1. Ni7AuSn8 intermetallic [P-3m1, trigonal]: HSE06 hybrid DFT lowest optical phonon at the zone centre (negative if imaginary) 59.51 cm⁻¹
2. zincblende BeS, -1.5% equibiaxial strain in (111): WC calculated smallest direct gap 5.276 eV
3. NiCuPTe2 [Cmc21, orthorhombic]: mBEEF density of states within about 0.2 eV of the Fermi level 0.432 states/eV per atom
4. Mo2Ti2S3Te5 [P3m1]: r2SCAN+rVV10 volume 23 Å³ per atom
5. niobium gallium carbide Nb2GaC [R-3m, rhombohedral]: SevenNet-0 (machine-learned potential) volume 15 Å³ per atom
6. YBO2Se [Cmc21, orthorhombic], +2.4% strain along [010], no Poisson relaxation: B1WC calculated smallest direct gap 3.870 eV
7. K2LiGaF6 [Fm-3m], at 2.5 GPa: DFT (PBEsol) volume 12 Å³ per atom
8. CoAu3 [Pm-3m]: DFT-LDA (remark: not the ground state) density of states within about 0.2 eV of the Fermi level 1.899 states/eV per atom, mean Fermi velocity 1.671 10⁵ m/s, largest spin moment on one atom 1.703 μB
9. wurtzite ZnS [P63mc]: HISS volume 20 Å³ per atom [measured: volume 19.81 Å³/atom (diffraction)]
10. B5P2As2Sb [R3m, rhombohedral]: DFT (PBEsol) hole mass (harmonic mean over directions) 0.314 m_e
11. monoclinic Ba2BiTaO6: r2SCAN meta-GGA energy relative to the Pmm2 structure -133.1 meV/atom
12. rocksalt NbC: HSE06 hybrid DFT energy of formation -0.7 eV per atom [measured: formation enthalpy -139.8 kJ/mol (fcc, 298 K)]
13. Cd6S5Te [R3, rhombohedral], at p = 4.5 GPa: DFT (PBEsol) calculated band gap 1.0 eV
14. PbHfSiO5 [C2/c, monoclinic], +1.5% biaxial strain parallel to (100), zero out-of-plane strain: r2SCAN meta-GGA hole mass (harmonic mean over directions) 1.439 m_e, energy relative to the unstrained cell 5.911 meV/atom, mean in-plane stress, positive in tension 4.889 GPa
15. Fe5Cu2Ni intermetallic [R-3m, rhombohedral]: DFT (PBEsol) energy of formation 0.2 eV per atom
16. B4As3P [P-43m, cubic]: DFT-LDA shear modulus (Hill average) 141.2 GPa, Young's modulus (Hill average) 325.1 GPa, elastic constant C11 306.0 GPa, elastic constant C12 80.15 GPa, elastic constant C44 163.9 GPa
17. zirconium niobium titanium silicide ZrNbTi2Si4 [Pmmm, orthorhombic]: optB88-vdW (remark: doubtful: it includes the strain energy of another functional's geometry) energy of formation -0.4 eV per atom
18. CaLaAuSSe2 [Cmcm, orthorhombic]: DFT (PBEsol) shear modulus (Hill average) 23.69 GPa, Young's modulus (Hill average) 62.30 GPa, Poisson's ratio (Hill average) 0.315, longitudinal speed of sound in a polycrystal 3.656 km/s, transverse speed of sound in a polycrystal 1.900 km/s
19. alpha-AlH3, at p = 20 GPa: GW (G0W0 from PBEsol) calculated smallest direct gap 5.244 eV [measured: AlH3 (R-3c) at ambient pressure: optical gap 3.72 eV (powder, UV-vis diffuse reflectance absorption edge)]
20. Ga3AlN2As2 [Pm, monoclinic]: DFT (PBEsol) density of states within about 0.2 eV of the Fermi level 0.135 states/eV per atom
21. NbCo4Ga3 intermetallic [I4/mmm, tetragonal]: WC net moment 0.3 μB per atom
22. W5Rh intermetallic [P4/mmm, tetragonal], cell parameters taken from Cr5Rh: MS2 density of states within about 0.2 eV of the Fermi level 0.749 states/eV per atom
23. scheelite-type LuVO4 [I41/a], -3.6% biaxial strain in the (110) plane: HSE06 hybrid DFT calculated smallest direct gap 3.841 eV [measured: unstrained LuVO4 (I41/amd): band gap 3.87 eV (luminescence excitation spectra)]
24. cobalt copper antimonide CoCuSb [F-43m, cubic]: r2SCAN+rVV10 (remark: doubtful: it includes the strain energy of another functional's geometry) energy of formation 0.4 eV per atom